Calculated properties

| formula | space group | case | functional | remark | result | experimental value |
|---|---|---|---|---|---|---|
| Br₆Li₂Sn | R3̄ | under 4 GPa pressure | rVV10 | - | lowest q = 0 optical phonon frequency ν_opt (minus sign if imaginary) 83.38 cm^-1 | - |
| YGaN2 | P-4m2 | - | PET-MAD-S 1.6 (machine-learned potential) | - | formation energy -1.00 eV atom⁻¹ | - |
| Ba₂NbO₆Sn | Fm3̄m | - | MACE-MPA-0 (machine-learned potential) | - | incompressibility 84 GPa | - |
| Ag₃CaGa | I4mm | - | HSE06 | without LO-TO splitting | top zone-centre optical mode 197 cm^-1 | - |
| I₄NbZn | C2/m | - | rVV10 | - | incompressibility 22 GPa | - |
| AlIrMnTa | F4̄3m | - | PBEsol | - | average volume per atom 13.9 Å³ per atom | - |
| In2Te | P-3m1 | - | r2SCAN-L | - | density of states within about 0.2 eV of the Fermi energy 0.269 states/eV per atom | - |
| C₄Nb₂RuW | P3m1 | - | PET-OMat-S (machine-learned potential) | without LO-TO splitting | top zone-centre optical mode 712 cm^-1 | - |
| MgO₅Zn₄ | R3̄m | - | LDA | - | calculated band gap 1.76 eV | Mg0.2Zn0.8O (wurtzite, P63mc): band gap 3.58 eV (film, 300 K, UV-Vis transmittance and reflectance) |
| NiAs-type NbS | - | initially NiAs-type | r²SCAN | - | density of states within about 0.2 eV of the Fermi energy 0.650 states/eV per atom; mean Fermi velocity ⟨v_F⟩ 5.362 10⁵ m/s; direction-averaged Drude plasma frequency 6.325 eV; ω_p (basal plane) 6.452 eV; Drude plasma energy ħω_p along the c axis 6.062 eV; (ρλ)_avg over directions 7.885 10⁻¹⁶ Ω m² | - |
| Ba₁₀LaMg | I4/mmm | - | MACE-MPA-0 (machine-learned potential) | doubtful: it relaxed to a cell whose proportions differ from the given one's by over 8% | lowest q = 0 optical phonon frequency ν_opt (minus sign if imaginary) 28.01 cm^-1 | - |
| zinc-blende InN | - | uniaxially strained by -1% along [110] | PET-MAD-S 1.6 (machine-learned potential) | - | strain-induced change in total energy 0.801 meV/atom; σ_uniaxial (tensile > 0) -1.570 GPa | - |
| LaCoGe3 | I4mm | - | LDA | - | density of states within about 0.2 eV of the Fermi energy 0.357 states/eV per atom | - |
| F₆KRu | R3̄ | - | PBEsol | without LO-TO splitting | top zone-centre optical mode 646 cm^-1 | - |
| AlGa₂N₄Sc | I4̄ | - | PBEsol | - | calculated band gap 2.93 eV | - |
| scheelite-type CaMoO4 | I41/a | - | LDA | - | calculated band gap 3.38 eV | band gap 4.5 eV (tetragonal scheelite, single crystal, optical absorption) |
| Si3C | P-3m1 | +2% uniaxial strain along [11-20] | CHGNet 0.3.0 (machine-learned potential) | doubtful: it relaxed to a cell whose proportions differ from the given one's by over 8% | lowest q = 0 optical phonon frequency ν_opt (minus sign if imaginary) 41.83 cm^-1 | - |
| Zn4SeTe3 | P4/mmm | - | SevenNet-0 (machine-learned potential) | - | elastic tensor component C44 11.30 GPa; Poisson's ratio from the Hill-averaged bulk and shear moduli 0.357; speed of sound (longitudinal, polycrystalline) 3.338 km s⁻¹; speed of sound (shear waves, polycrystal) 1.573 km s⁻¹; Debye temperature (elastic) 185.6 K | - |
| CsCd2BO3BrCl | R3 | - | HSE06 | - | calculated band gap 4.14 eV | - |
| Cu3Au-type CrPt₃ | - | - | PBEsol | - | net magnetization 0.66 Bohr magnetons per atom | saturation moment per atom 0.545 μB (Cu3Au type, 0 K, ordered state) |
| CuGe₃La₃ | Imm2 | biaxially strained by -3% in the (001) plane | MACE-MPA-0 (machine-learned potential) | without LO-TO splitting | top zone-centre optical mode 214 cm^-1 | - |
| B2 CuPd | - | - | r²SCAN | - | resistivity ρ at 300 K 3.7 μΩ cm | resistivity 5.48 μΩ cm (polycrystal, 295 K, resistometry) |
| BiO₁₂Y₆ | R3̄ | biaxially strained by -1.5% in the (112̄0) plane | vdW-DF2 | - | density of states within about 0.4 eV of the Fermi energy 0.564 states/eV per atom | - |
| CaO₂Sr | R3̄m | biaxially strained by -4.5% in the (112̄0) plane | r²SCAN | without LO-TO splitting | top zone-centre optical mode 493 cm^-1 | - |